| Formula | Symmetry | Case | Method | Remark | Result | lab value |
|---|---|---|---|---|---|---|
| Ge3N4 | I-43d | (321) surface | r²SCAN | - | E_surf 2.08 J m-2 | - |
| Ba2HF3 | No. 224 | - | r²SCAN | - | bulk modulus B0 53 GPa | - |
| AgBO2 | No. 119 | - | r²SCAN | - | enthalpy of formation -1.47 eV/atom | - |
| Y2CuO4 | P21/c | - | HSE | - | largest atomic magnetic moment 0.66 μB; magnetisation μ0M 0.00 T; E(lowest non-FM order) − E(FM) -131.4 meV per magnetic atom | - |
| Cr2N | No. 162 | - | r²SCAN | - | largest atomic magnetic moment 1.99 μB; magnetisation μ0M 0.00 T; Fermi-level spin polarization magnitude 0.00 %; E(lowest non-FM order) − E(FM) -217 meV per magnetic atom | - |
| Tl2SrAs2O7 | R-3m | - | r²SCAN | - | enthalpy of formation -1.62 eV/atom | - |
| Bi | No. 140 | - | GGA-PBEsol | - | crystal density 11.24 g/cm^3; energy relative to competing phases 43 meV per atom; density of states at the Fermi level 0.54 per eV per atom | Bi (native bismuth, R-3m): density 9.8 g/cm³ |
| CuNiCoFeO4 | Pm | - | r²SCAN+U | the magnetic order is undecided | largest atomic magnetic moment 3.90 μB; magnetisation μ0M 0.40 T; E(lowest non-FM order) − E(FM) -78 meV per magnetic atom | - |
| Y2ZnNiSe5 | No. 115 | - | r²SCAN+rVV10 | - | cell volume per atom 23.1 Å3/atom | - |
| Y2Co2Se5 | Cm | - | r²SCAN+rVV10 | - | cell volume per atom 25.0 Å3/atom | - |
| LaYNi2Te5 | No. 5 | - | r²SCAN+rVV10 | - | enthalpy of formation -1.03 eV/atom | - |
| Ca2MnNbO6 | P1 | - | r²SCAN | - | magnetization M 0.40 μB/atom | - |
| SbAsTe3 | No. 12 | - | r²SCAN+rVV10 | - | computed Eg 0.26 eV | - |
| AsTeO4Br | No. 62 | - | r²SCAN+rVV10 | - | crystal density 4.75 g/cm^3; energy relative to competing phases 27 meV per atom; E_coh 3.68 eV/atom | - |
| TaFe2Rh | No. 99 | - | r²SCAN | the magnetic order is undecided | largest atomic magnetic moment 3.13 μB; magnetisation μ0M 1.12 T; Fermi-level spin polarization magnitude 23 %; E(lowest non-FM order) − E(FM) 1 meV per magnetic atom | - |
| Cu4SnTe4 | No. 12 | - | r²SCAN+rVV10 | - | magnetization M 0.00 μB/atom | - |
| MgFeC2 | No. 194 | - | r²SCAN | - | enthalpy of formation 0.28 eV/atom | - |
| BiFeO4 | I41md | - | r²SCAN | - | enthalpy of formation -1.18 eV/atom | - |
| NaAlTe2 | No. 26 | - | r²SCAN | - | magnetization M 0.00 μB/atom | - |
| cubic Ag2O | - | - | r²SCAN | - | cell volume per atom 17.9 Å3/atom | volume 17.98 Å³/atom (diffraction) |
| YMn4Fe8 | No. 42 | - | r²SCAN | - | magnetization M 1.48 μB/atom | - |
| Ni4AlSi3(0001) surface | No. 187 | non-spin-polarized | r²SCAN | - | E_surf 1.42 J m-2 | - |
| ZrAu2Al2 | P4/nmm | - | r²SCAN | - | magnetization M 0.00 μB/atom | - |
| AuIrO4 | No. 84 | - | r²SCAN | - | cell volume per atom 15.2 Å3/atom | - |
| ScAsO4 | P2/c | - | r²SCAN | - | enthalpy of formation -2.38 eV/atom | - |
| Ni2Sc2O5 | No. 164 | - | r²SCAN+U | - | enthalpy of formation -2.59 eV/atom | - |
| Ni2BeAs2 | P63mc | no spin | r²SCAN+rVV10 | - | cell volume per atom 13.2 Å3/atom | - |
| LuGa3O6 | No. 29 | - | r²SCAN | - | magnetization M 0.00 μB/atom | - |
| KLaAg6Sc3NbO12 | No. 149 | - | r²SCAN | - | cell volume per atom 15.4 Å3/atom | - |
| SrAl2Ge2 | No. 139 | - | r²SCAN | - | enthalpy of formation -0.41 eV/atom | - |
| SrY2S2F4 | I4/mmm | - | r²SCAN | - | cell volume per atom 16.1 Å3/atom | - |
| Rb7Mn2I11 | No. 146 | - | r²SCAN+U+rVV10 | the magnetic order is undecided | magnetization M 0.00 μB/atom | - |